Simulation summary

MgMo4Al (space group C2/m) | DFT-r2SCAN | length of lattice vector a: 9.686 Å | length of lattice vector b: 3.257 Å | unit-cell parameter c: 6.527 Å | ρ_calc: 7.456 g cm⁻³ | ⟨d_NN⟩: 2.677 Å | β (conventional cell): 109.7 °
InScO3 (space group #12) | DFT-r2SCAN | hole effective mass (harmonic mean over directions): 2.748 m_e
SiGe2N4 (space group #11) | DFT-PBEsol | V/N: 11.7 A^3/atom
AlInScN3 (space group #156) | HSEsol | calculated band gap: 2.07 eV
Pd3AuBiSn (space group P3m1) | MACE-MPA-0 (machine-learned potential) | polycrystalline shear modulus in the Voigt-Reuss-Hill approximation: 9.80 GPa | Young's modulus (Voigt–Reuss–Hill average): 28.42 GPa | elastic stiffness c11: 128.3 GPa | elastic stiffness c12: 94.69 GPa | elastic stiffness c13: 77.19 GPa | elastic stiffness c33: 107.9 GPa
h-boron nitride (space group #194) | DFT (LDA) (remark: without LO-TO splitting) | highest-frequency Γ mode without LO–TO splitting: 1398 cm^-1 [measured: highest zone-centre phonon 1366 cm⁻¹ (hexagonal, AA' stacking, Raman spectroscopy)]
zinc-blende ZnO, -2% biaxial strain parallel to (111) | Tersoff (force field) | lowest Γ-point phonon frequency excluding acoustic modes (imaginary reported as negative): 666.4 cm^-1
MoSSe, nanosheet, uniaxial strain of +1.5% in the sheet plane, transverse to the shortest primitive vector, no Poisson relaxation | DFT-PBE | calculated band gap: 1.40 eV
CSi3 (space group P3m1), -1.2% biaxial strain in the (0001) plane | DFT-r2SCAN | calculated band gap: 0.00 eV
PtSr2SeO6 (space group #12) | DFT-PBEsol | formation energy per atom: -1.65 eV per atom
fluorite-type ScH2 (space group Fm-3m) | DFT-r2SCAN | V/N: 9.1 A^3/atom [measured: volume 9.12 Å³/atom (diffraction)]
GaBNP (space group #187) | PBE+D3(BJ) | formation energy per atom: -0.07 eV per atom